Calculated properties

Q: What does r2SCAN give for NiAs-type aluminium phosphide [P63/mmc]?
A: The V/N is 16.0 Å³ per atom.

Q: What does MS2 give for cubic strontium titanium oxide [Pm-3m] (+2.4% (110) biaxial strain)?
A: The V/N is 12.4 Å³ per atom.
When unstrained SrTiO3 (Pm-3m) is measured, the volume is 11.85 Å³/atom (diffraction).

Q: What does LDA give for RuIr5 [C2/m] (-2.4% uniaxial strain along [001])?
A: The V/N is 13.7 Å³ per atom.

Q: What does PBE give for CoFe [C2/m]?
A: The density of states within about 0.2 eV of the Fermi energy is 0.873 states/eV per atom, the spin polarization near E_F is -65.76 % and the max. atomic spin moment m_s is 2.588 μ_B.
Experiment gives CoFe (ordered CsCl type, Pm-3m) an ordered moment of 3.05 μB (for Fe, approximate).

Task: estimate the GW (G₀W₀@PBE) result for monoclinic Li2P3 [C2/m].
Answer: calculated E_g (direct) 1.531 eV

Q: What does PBE give for orthorhombic Si7C [Amm2] (-1.2% (001) biaxial strain)?
A: The density of states within about 0.2 eV of the Fermi energy is 0.084 states/eV per atom, the strain energy E_s is 2.959 meV atom⁻¹ and the average of the two in-plane principal stresses (tension taken as positive) is -2.254 GPa.

Q: What does rev-vdW-DF2 give for monoclinic SnBr4 (stannic bromide) [P21/c] (remark: doubtful)?
A: The reciprocal of the direction-averaged inverse hole effective mass is 1.257 m_0.

Q: What does HSE06 give for wolframite nickel(II) tungstate (uniaxially strained by -2.4% along [001])?
A: The calculated band gap is 3.41 eV.
Experiment gives unstrained NiWO4 (wolframite, P2/c) a band gap of 2.97 eV.

Q: What does Tersoff (force field) give for rhombohedral SiGe [R3m] ((0001) plane strained biaxially by +1%, remaining dimensions unchanged)?
A: The strain energy E_s is 2.838 meV atom⁻¹ and the average of the two in-plane principal stresses (tension taken as positive) is 2.092 GPa.

Task: estimate the PBE+D3(BJ) result for HfPtSe4 [P2/m].
Answer: isotropic shear modulus μ (Hill approximation) 22.21 GPa and aggregate Young's modulus Y (VRH) 55.93 GPa

Task: estimate the PBE result for tetragonal Li2PbNAs [P4/mmm] (-1% (001) biaxial strain).
Answer: lowest ω_opt(Γ) (< 0 if imaginary) -38.36 cm-1

Task: estimate the PBE result for monoclinic TaNbO5 [Pm] (uniaxially strained by -3% along [001]).
Answer: maximum first-shell O–neighbour separation r_max 2.150 angstrom and mean transverse strain ε_trans 1.060 %

Q: What does RPBE give for rhombohedral ScAlO3 (scandium aluminate) [R3c] (uniaxially strained by -3.6% along [0001])?
A: The strain energy E_s is 8.890 meV atom⁻¹ and the uniaxial stress (tension positive) is -7.706 GPa.

Task: estimate the PBEsol result for Ca3SiSe [Imma].
Answer: bulk modulus B 36 GPa

Q: What does PBE give for PbCaZr2O6 [P4/mmm]?
A: The formation energy per atom is -2.79 eV/atom.

Q: What does PET-OMat-S (machine-learned potential) give for Ba2TiSnO6 [P4/mmm] (-1% biaxial strain in the (001) plane)?
A: The V/N is 13.7 Å³ per atom.

Q: What does revTPSS give for tetragonal MnFe3Ni4 [I4/mmm]?
A: The density of states within about 0.2 eV of the Fermi energy is 0.836 states/eV per atom, the spin polarization near E_F is -47.57 % and the max. atomic spin moment m_s is 3.121 μ_B.

Q: What does PBEsol give for rhombohedral TaNb3VN5 [R3m] (pressurized to 4 GPa)?
A: The V/N is 10.0 Å³ per atom.

Task: estimate the GFN1-xTB (tight binding) result for orthorhombic nickel monosilicide [Pnma] (remark: doubtful: it relaxed to a cell whose proportions differ from the given one's by over 8%).
Answer: V/N 13.9 Å³ per atom
When it is measured, the volume is 12.09 Å³/atom (diffraction).

Q: What does LDA give for rhombohedral RuAl (ruthenium aluminide) [R-3m]?
A: The density of states within about 0.2 eV of the Fermi energy is 0.708 states/eV per atom, the average Fermi velocity is 4.380 10⁵ m/s and the energy relative to the P213 phase is 114.2 meV atom⁻¹.

Task: estimate the HSE06@PBE result for Cd3SeTe2 [P3m1] (at 1.5 GPa).
Answer: calculated E_g (direct) 1.121 eV

Task: estimate the PET-OMat-S (machine-learned potential) result for EuAg5 [P6/mmm] (-1% biaxial strain in the (0001) plane).
Answer: strain energy E_s 1.313 meV atom⁻¹ and average of the two in-plane principal stresses (tension taken as positive) -0.990 GPa

Task: estimate the PBE result for tetragonal CuInAg [I4mm] (same cell size and shape as CuInSn).
Answer: density of states within about 0.2 eV of the Fermi energy 0.342 states/eV per atom

Task: estimate the LDA result for tetragonal YScInN3 [I4mm].
Answer: V/N 12.5 Å³ per atom